crystal	space group	system	functional	result	experimental value
FeNiP	P6̄2m	-	r²SCAN	lattice constant a 5.801 Å; lattice constant c 3.426 Å; density 7.261 g/cm³; mean distance to the nearest neighbour 2.258 Å	-
In5NAs3Sb	R3m	at 2 GPa	r²SCAN	lattice constant a 4.173 Å; lattice constant c 51.98 Å; density 5.941 g/cm³; mean distance to the nearest neighbour 2.496 Å; shortest distance from As to its first shell of neighbours 2.577 Å; longest distance from As to its first shell of neighbours 2.641 Å	-
Fe₂CoPtNi₂	P4mm	-1.6% biaxial strain in the (110) plane	r²SCAN	lattice constant a 2.606 Å; lattice constant c 10.52 Å; density 11.23 g/cm³; mean distance to the nearest neighbour 2.488 Å; shortest distance from Fe to its first shell of neighbours 2.459 Å; longest distance from Fe to its first shell of neighbours 2.606 Å	-
HfPd₂Au	Fmmm	-	r²SCAN	lattice constant a 5.710 Å; lattice constant b 5.714 Å; lattice constant c 8.078 Å; density 14.83 g/cm³; mean distance to the nearest neighbour 2.855 Å; mean distance from Pd to its 12 nearest neighbours 2.856 Å	-
Li2O	Pnma	-	r²SCAN	lattice constant a 5.055 Å; lattice constant b 3.090 Å; lattice constant c 5.813 Å; density 2.186 g/cm³; mean distance to the nearest neighbour 1.939 Å; shortest distance from O to its first shell of neighbours 1.938 Å	Li2O (CaF2 type, Fm-3m): density = 2.013 g/cm³
Mg₃Zn₂S₃Se₂	R3m	-1.5% uniaxial strain along [1-100]	GGA-PBEsol	lattice constant a 3.958 Å; lattice constant c 49.02 Å; density 3.393 g/cm³; mean distance to the nearest neighbour 2.389 Å; shortest distance from Mg to its first shell of neighbours 2.429 Å; longest distance from Mg to its first shell of neighbours 2.579 Å	-
Cd4Hg2S4TeSe	P1	+3% biaxial strain in the (001) plane	r²SCAN	lattice constant a 7.614 Å; lattice constant b 7.616 Å; lattice constant c 7.309 Å; density 5.761 g/cm³; mean distance to the nearest neighbour 2.601 Å; shortest distance from Cd to its first shell of neighbours 2.554 Å	-
W₂SiC	Imm2	-	r²SCAN	lattice constant a 2.980 Å; lattice constant b 6.539 Å; lattice constant c 5.244 Å; density 13.25 g/cm³; mean distance to the nearest neighbour 2.275 Å	-
fct CoPt	-	+1.2% uniaxial strain along [110]	r²SCAN	lattice constant a 2.680 Å; lattice constant c 3.725 Å; density 15.77 g/cm³; mean distance to the nearest neighbour 2.644 Å; shortest distance from Co to its first shell of neighbours 2.644 Å; longest distance from Co to its first shell of neighbours 2.680 Å	unstrained CoPt (P4/mmm): a = 2.691, c = 3.684 Å (diffraction); unstrained CoPt (phase not stated): density = 15.7 g/cm³ (X-ray density)
CaO	-	-0.8% biaxial strain in the (111) plane	r²SCAN	lattice constant a 4.777 Å; density 3.418 g/cm³; mean distance to the nearest neighbour 2.388 Å; shortest distance from O to its first shell of neighbours 2.388 Å; longest distance from O to its first shell of neighbours 2.388 Å; strain normal to the (111) plane 0.461 %	unstrained CaO (cubic, Fm-3m): a = 4.811 Å; unstrained CaO (rock salt, Fm-3m): density = 3.346 g/cm³ (298 K, X-ray density)
V₂S	P4/nmm	-	r2SCAN+D3(BJ)	lattice constant a 3.064 Å; lattice constant c 8.812 Å; density 5.378 g/cm³; mean distance to the nearest neighbour 2.396 Å; mean distance from S to its 5 nearest neighbours 2.382 Å	-
YSeO₃F	P2₁/m	-1.5% uniaxial strain along [100]	r²SCAN	lattice constant a 4.323 Å; lattice constant b 7.018 Å; lattice constant c 6.588 Å; density 3.914 g/cm³; mean distance to the nearest neighbour 1.848 Å; shortest distance from Y to its first shell of neighbours 2.156 Å	-